compound  space group  system  functional  remark  result  expt.
cuprite Cu2O  -  uniaxially strained by +1.5% along [111]  PET-OMat-S (machine-learned potential)  -  lowest zone-centre optic mode frequency (negative when imaginary) 45.10 1/cm  -
CGe3  #156  [11-20]–[1-100] shear strain: +3.38%  rev-vdW-DF2  -  mean density of states in a window of roughly ±0.2 eV centred on E_F 0.129 states/eV per atom; strain energy 3.217 meV per atom; shearing stress 1.664 GPa  -
2H-BaMnO3  #194  spin-restricted  DFT-PBE  -  total energy relative to the ferromagnetically initialized calculation 692.0 meV per Mn atom  -
PtS4V  #10  2 GPa  DFT-PBE  -  net spin moment 0.18 μB per atom  -
ordered Ga0.5Al0.5BN2  #187  -  PBE+D3(BJ)  -  CBM effective mass 0.76 m_e  -
Pb3SnTi2O9  Pmm2  -  DFT-PBE  -  cell volume per atom 14.6 Å³/atom  -
Hf2NbO8Ti  #65  (001)-plane biaxial strain: +0.8%  DFT-PBEsol  -  maximum distance from Hf to its first-shell neighbors 2.096 Å; (001) out-of-plane strain -0.566 %  -
LaPdSn  #216  -  DFT (LDA)  -  heat of formation -0.81 eV/atom  -
ordered LiCd0.5Zn0.5F3  #146  (11-20)-plane biaxial strain: -0.5%  DFT-PBEsol  -  strain energy 0.203 meV per atom; half-trace of the in-plane stress tensor (compression negative) -0.457 GPa  -
Mg3Sb2  #164  -  BLYP+D3(BJ)  -  bulk modulus B_0 49 GPa  bulk modulus 38 GPa (trigonal CaAl2Si2-type, 300 K, equation of state fit to powder XRD)
Cu3Ni2  #166  -  AM05  -  mean density of states in a window of roughly ±0.2 eV centred on E_F 0.683 states/eV per atom; spin polarisation in the vicinity of the Fermi level -11.14 %  -
CoPW  #62  +1% [010] uniaxial strain, lateral dimensions fixed  CHGNet 0.3.0 (machine-learned potential)  doubtful: it relaxed to a cell whose proportions differ from the given one's by over 8%  strain energy 0.736 meV per atom; uniaxial normal stress (compression negative) 1.873 GPa  -